Computed values

rutile GeO2 (space group P42/mnm) (+2.25% biaxial strain in the (110) plane) was studied in rigid-ion Morse (force field), where its mean atomic volume equals 9.7 A^3/atom. In the lab, unstrained GeO2 (P42/mnm) shows a volume of 9.22 Å³/atom (diffraction).